Calculated properties

Li$_2$Ag$_2$TiSe$_4$ (C222, no. 21) / MACE-MPA-0 (machine-learned potential) / heat of formation: -0.71 eV per atom
ordered Hf$_{0.5}$Zr$_{0.5}$S$_2$ (P2/m, no. 10) / optB88-vdW / computed bandgap: 1.03 eV
CdPtSn (F$\bar{4}$3m, no. 216) / MS-PBEl / heat of formation: -0.43 eV per atom
GaCl$_2$I (C2/m, no. 12), 4.5 GPa / rVV10 / computed minimum direct band gap: 2.451 eV
yttrium oxyorthogermanate (Y$_2$GeO$_5$) (Cmc2$_1$, no. 36) / r2SCAN meta-GGA (remark: without LO-TO splitting) / highest optical phonon frequency at Γ: 840 1/cm
AgZn$_4$ (C2/m, no. 12) / r2SCAN meta-GGA / electronic density of states near the Fermi level (within about 0.2 eV): 0.263 states/eV per atom / direction-averaged Drude plasma frequency: 8.536 eV / direction-averaged ρλ: 9.370 10⁻¹⁶ Ω m²
NaInSe$_2$ (P$\bar{3}$m1, no. 164) / HSE06 hybrid DFT / heat of formation: -0.92 eV per atom
Sn$_2$Ge$_2$SSe$_3$ (R3m, no. 160) / MACE-MPA-0 (machine-learned potential) / heat of formation: -0.31 eV per atom
Pt$_3$Sb (P6$_3$/mmc, no. 194) / WC / computed bandgap: 0.00 eV
HfThCl8 (I-4m2), +1.5% biaxial strain in the (110) plane, other dimensions held / r2SCAN meta-GGA / mean NN distance: 2.605 Å / min. Hf–1NN distance: 2.511 Å / largest Hf–ligand distance in the first coordination shell: 2.794 Å
ZrAgAl (P$\bar{6}$m2, no. 187), uniaxial strain ε = +0.75% along [0001] / HSE06 hybrid DFT (remark: without LO-TO splitting) / highest optical phonon frequency at Γ: 305 1/cm
SrZn$_2$GaSi (I4mm, no. 107), uniaxial strain ε = +2.4% along [100] / MACE-MPA-0 (machine-learned potential) / min. optical phonon freq. at Γ (imag. as negative): 52.18 1/cm
Ca2MgN2 (C2/m), +1% biaxial strain in the (001) plane, other dimensions held / DFT (PBEsol) / E(ε) − E(0): 1.859 meV per atom / average in-plane stress (tensile positive): 1.711 GPa
Pd4Sn (P2/m) / PBEsol+DMFT / maximum dynamically screened moment of a d shell in the paramagnetic state: 0.017 μB / max. instantaneous d moment: 0.663 μB / mass enhancement m*/m: 1.038
rhombohedral indium monoselenide / rVV10 / heat of formation: -0.48 eV per atom; vs experimental value: formation enthalpy -118 kJ/mol, or -0.6114 eV/atom (powder, 298 K, standard enthalpy from Barin's thermochemical tables)
In3S2 (R-3m) / PET-OMat-S (machine-learned potential) / V/N: 25.6 Å^3/atom